DFT results

Compound & Space group & Case & Functional & Remark & Result & experiment \\
\hline
Ga$_2$AlN$_3$ & P3m1, #156 & -0.75% biaxial strain in the (0001) plane & PBEsol & - & volume 10.9 Å³ per atom & - \\
W$_3$MoO$_{12}$ & Pmm2, #25 & +1.5% uniaxial strain along [001] & PBEsol & doubtful & hole mass (harmonic mean over directions) 1.630 m_e & - \\
ZrTiO$_4$ & I$\bar{4}$m2, #119 & - & WC & - & theoretical band gap 2.18 eV & ZrTiO4 (alloy, Pbcn): band gap 3.65 eV (diffuse reflectance at room temperature) \\
Ni$_2$SnBi & P$\bar{6}$m2, #187 & - & PBE & doubtful: it includes the strain energy of another functional's geometry & energy of formation -0.10 eV per atom & - \\
TlCl & Pm-3m & - & SCAN & - & volume 27.9 Å³ per atom & volume 29.68 Å³/atom (diffraction) \\
InScO3 & C2/m & - & WC & - & mean electron mass 0.41 electron masses & - \\
Lu2ZrN2S2 & P-6m2 & - & SevenNet-l3i5 (machine-learned potential) & without LO-TO splitting & top optical phonon 664 cm⁻¹ & - \\
Nb7MoN8 & Pmm2 & -0.8% biaxial strain in the (010) plane & PET-OMat-S (machine-learned potential) & - & volume 10.7 Å³ per atom & - \\
WMoS$_4$ & - & atomically thin sheet, -1% biaxial strain in its plane & PBE & - & electron affinity 4.01 eV & - \\
B5AlN6 & R3 & - & PBE & - & theoretical band gap 5.23 eV & - \\
PtSeTe & P3m1, #156 & +1.2% uniaxial strain along [11-20] & PBE & - & density of states within about 0.2 eV of the Fermi level 0.314 states/eV per atom; energy relative to the unstrained cell 1.156 meV/atom; uniaxial stress, positive in tension 1.264 GPa & - \\
Cd4SSe3 & Cm & - & RPBE & - & theoretical smallest direct gap 0.779 eV & - \\
CdHgSe$_2$ & P$\bar{4}$m2, #115 & - & r2SCAN & - & shear modulus (Hill average) 14.32 GPa; Young's modulus (Hill average) 39.28 GPa; elastic constant C11 75.53 GPa; elastic constant C12 32.23 GPa; elastic constant C13 45.59 GPa; elastic constant C33 60.74 GPa & - \\
Si$_3$CO$_8$ & C2, #5 & +1.5% biaxial strain in the (001) plane & PBEsol & - & lattice constant a 6.667 Å; lattice constant b 6.659 Å; lattice constant c 6.508 Å; density 2.578 g/cm³; mean distance to the nearest neighbour 1.522 Å; shortest distance from O to its first shell of neighbours 1.384 Å & - \\
SnSi$_5$C$_6$ & P3m1, #156 & +2.25% biaxial strain in the (0001) plane, other dimensions held & PBE & - & hole mass (harmonic mean over directions) 0.628 m_e; mean in-plane stress, positive in tension 10.37 GPa & - \\
Ce$_2$NiSi$_3$ & P$\bar{6}$m2, #187 & - & PBEsol & - & energy of formation -0.75 eV per atom & - \\
zinc-blende SiC & - & - & HSEsol & - & theoretical band gap 2.19 eV & band gap 2.3 eV (3C, indirect) \\
SiSn & F$\bar{4}$3m, #216 & - & LAK & - & energy of formation 0.19 eV per atom & - \\
Mg$_2$ZnO$_3$ & P$\bar{6}$m2, #187 & - & optB86b-vdW+U & - & theoretical smallest direct gap 2.782 eV & - \\
TlInAsBr & Fmmm, #69 & +1% biaxial strain in the (100) plane & PBEsol & - & density of states at the Fermi level 0.197 states/eV per atom; energy relative to the unstrained cell 0.288 meV/atom; mean in-plane stress, positive in tension 0.365 GPa & - \\
AlGaMgO4 & R3m & at 6 GPa & PBEsol & - & theoretical smallest direct gap 3.155 eV & - \\
ScNO4 & I41/amd & - & PBEsol & - & energy of formation -1.49 eV per atom & - \\
Sc$_3$GaAlN$_5$ & I4mm, #107 & +1.5% biaxial strain in the (001) plane, other dimensions held & PBEsol & doubtful: the gap is so narrow that the bands may be inverted & mean electron mass 0.23 electron masses & - \\
NbP & I4$_1$md, #109 & +0.75% biaxial strain in the (100) plane & PBEsol & - & energy relative to the unstrained cell 1.599 meV/atom; mean in-plane stress, positive in tension 2.413 GPa & - \\
NaBiTi$_2$O$_6$ & P4mm, #99 & - & PBE & doubtful: it relaxed to a cell whose proportions differ from the given one's by over 8% & energy of formation -2.43 eV per atom & - \\
D022 TaAl3 & I4/mmm & - & PBE & - & bulk modulus 132 GPa & - \\
TiIr$_2$PtSi$_4$ & Pm, #6 & - & r2SCAN & - & density of states within about 0.2 eV of the Fermi level 0.441 states/eV per atom & - \\
cubic K$_2$SnCl$_6$ & Fm$\bar{3}$m, #225 & +0.75% biaxial strain in the (001) plane & LDA & - & theoretical band gap 2.11 eV & - \\
MgZnSe$_2$ & P3m1, #156 & - & LDA & - & elastic constant C13 37.98 GPa; elastic constant C33 104.4 GPa; elastic constant C44 16.02 GPa & - \\
SnS & Fm-3m & on the lattice of SnSe & r2SCAN & - & shear modulus (Hill average) 26.82 GPa; Young's modulus (Hill average) 64.87 GPa; elastic constant C11 87.96 GPa; elastic constant C12 11.84 GPa; elastic constant C44 21.15 GPa; Poisson's ratio (Hill average) 0.209 & unstrained SnS (Pnma): shear modulus 14.5 GPa (ultrasonic pulse echo), Young's modulus 39.6 GPa (ultrasonic pulse echo), Poisson's ratio 0.37 (ultrasonic pulse echo) \\
HfTiO$_4$ & P$\bar{4}$m2, #115 & - & revPBE & - & theoretical band gap 2.41 eV & HfTiO4 (orthorhombic, Pbcn): optical gap 3.42 eV (film, annealed, indirect allowed transition, XPS Hf:Ti 0.38:0.62, optical absorption) \\
Ba$_2$TiSbS$_6$ & P$\bar{3}$m1, #164 & - & PET-OMAD-S (machine-learned potential) & - & elastic constant C11 82.67 GPa; elastic constant C12 26.90 GPa; elastic constant C13 14.60 GPa; elastic constant C33 71.07 GPa; elastic constant C44 -13.41 GPa & - \\